Computed values

formula	symmetry	system	functional	result	observed
Sc2CuGeN4	P-6m2	-	PBEsol	lattice constant a 3.394 Å; lattice parameter c 9.647 Å; density 4.868 g/cm³; average nearest-neighbor distance 2.006 Å; smallest interatomic separation 1.960 Å	-
Ge₅Si	P6₃mc, #186	P_Si, substituted fraction x = 1/6	PBE	lattice constant a 4.034 Å; lattice parameter c 19.90 Å; mean dopant–neighbour distance over the 4 closest atoms 2.464 Å; ΔV/V (per-atom volumes) 0.230 %	-
lead metastannate	R3c, #161	-	PBEsol	lattice constant a 5.775 Å; lattice parameter c 14.09 Å; density 9.157 g/cm³; average nearest-neighbor distance 2.148 Å; Sn–neighbour distance averaged over the 6 closest atoms 2.071 Å	PbSnO3 (phase not stated): density = 8.1 g/cm³
Ga₂SrH₂	P-3m1, #164	-	PBE	lattice constant a 4.433 Å; lattice parameter c 4.726 Å	a = 4.393, c = 4.699 Å (diffraction)
Zr₂HfSiO₈	I-4, #82	-	PBEsol	lattice constant a 4.940 Å; lattice parameter c 10.37 Å	-
WHfN₂	P-6m2, #187	Cl_N, substituted fraction x = 1/18	PBEsol	lattice constant a 3.005 Å; lattice parameter c 5.593 Å; mean dopant–neighbour distance over the 6 closest atoms 2.494 Å; ΔV/V (per-atom volumes) 2.995 %	-
rock-salt indium(III) nitride	-	-	r2SCAN	lattice constant a 4.662 Å; density 8.444 g/cm³; average nearest-neighbor distance 2.331 Å; In–neighbour distance averaged over the 6 closest atoms 2.331 Å	InN (wurtzite, P63mc): density = 6810 kg/m³, or 6.81 g/cm³ (300 K)
ordered Ge₀.₁₂₅Si₀.₈₇₅	R3m, #160	P_Ge, substituted fraction x = 1/4	PBEsol	lattice constant a 3.855 Å; lattice parameter c 37.53 Å; mean dopant–neighbour distance over the 4 closest atoms 2.344 Å; ΔV/V (per-atom volumes) -1.149 %	-
AlCu₃Pd₃Fe	P-4m2, #115	Ga_Cu (next to 4 Al, 4 Cu and 4 Pd), doped with 16.7% gallium	PBEsol	lattice constant a 3.734 Å; lattice parameter c 7.556 Å; mean dopant–neighbour distance over the 12 closest atoms 2.630 Å; ΔV/V (per-atom volumes) 1.621 %	-
ε-iron monosilicide	P2₁3, #198	Co_Fe, doped with 12.5% cobalt	PBEsol	lattice constant a 4.405 Å; mean dopant–neighbour distance over the 13 closest atoms 2.523 Å; ΔV/V (per-atom volumes) -0.044 %	-
NbTa₂C₃	P-3m1, #164	-	PBEsol	lattice constant a 3.142 Å; lattice parameter c 7.704 Å; density 12.37 g/cm³; average nearest-neighbor distance 2.216 Å; smallest interatomic separation 2.210 Å	-
Li2IrGa	F-43m	Si substituting for Ga, 1 in 8	r2SCAN	lattice constant a 5.922 Å; mean dopant–neighbour distance over the 8 closest atoms 2.501 Å; ΔV/V (per-atom volumes) -0.595 %	-
ordered Ge₀.₄Si₀.₆	C2/m, #12	-	r2SCAN	lattice constant a 6.774 Å; b 3.910 Å; lattice parameter c 16.12 Å	-
otavite (cadmium carbonate)	R-3c, #167	-	PBEsol	lattice constant a 4.960 Å; lattice parameter c 16.18 Å	a = 4.92, c = 16.296 Å (X-ray powder diffraction)
Nb₃W	Pmmm, #47	Ta_Nb (site 2 of 3), -0.8% biaxial strain in the (100) plane (cubic {110}), 1 in 24 substituted	PBEsol	lattice constant a 3.211 Å; b 4.538 Å; lattice parameter c 4.625 Å; mean dopant–neighbour distance over the 8 closest atoms 2.804 Å; ΔV/V (per-atom volumes) 0.037 %	-
Ti4CN3	P4/mmm	-	PBE	lattice constant a 3.017 Å; lattice parameter c 8.543 Å; density 5.243 g/cm³; average nearest-neighbor distance 2.121 Å; smallest interatomic separation 2.114 Å	-
ordered Ta₀.₃₇₅Nb₀.₆₂₅N	Pm, #6	Zr_Nb (site 1 of 5), substituted fraction x = 1/10	PBEsol	lattice constant a 5.136 Å; b 5.519 Å; lattice parameter c 5.932 Å; mean dopant–neighbour distance over the 6 closest atoms 2.241 Å; ΔV/V (per-atom volumes) 0.666 %	-
ordered Hf₀.₅Ti₀.₅C	R-3m, #166	P_C, substituted fraction x = 1/14	r2SCAN	lattice constant a 3.218 Å; lattice parameter c 15.66 Å; mean dopant–neighbour distance over the 6 closest atoms 2.409 Å; ΔV/V (per-atom volumes) 3.257 %	-
AlTaTiC	P-3m1, #164	-	PBEsol	lattice constant a 3.057 Å; lattice parameter c 13.75 Å	-
ordered Si₀.₅Sn₀.₅	Cm, #8	-	PBEsol	lattice constant a 7.312 Å; b 4.224 Å; lattice parameter c 17.58 Å	-
B2 nickel monoaluminide	-	Ga_Al, doped with 3.12% gallium	r2SCAN	lattice constant a 2.864 Å; mean dopant–neighbour distance over the 8 closest atoms 2.480 Å; ΔV/V (per-atom volumes) 0.082 %	-
nickel	-	Au_Ni, substituted fraction x = 1/27	PBEsol	lattice constant a 3.492 Å; mean dopant–neighbour distance over the 12 closest atoms 2.523 Å; ΔV/V (per-atom volumes) 2.594 %	-
ordered Zr₀.₅Ti₀.₅O₂	Cmmm, #65	-	PBEsol	lattice constant a 6.641 Å; b 6.707 Å; lattice parameter c 3.108 Å; density 4.873 g/cm³; average nearest-neighbor distance 1.986 Å; Ti–neighbour distance averaged over the 6 closest atoms 1.980 Å	Zr0.5Ti0.5O2 (orthorhombic, Pbcn): density = 5.06 g/cm³
α-Ta2C	P-3m1	W substituting for Ta, 1 in 18	PBEsol	lattice constant a 3.093 Å; lattice parameter c 4.911 Å; mean dopant–neighbour distance over the 3 closest atoms 2.140 Å; ΔV/V (per-atom volumes) -0.527 %	-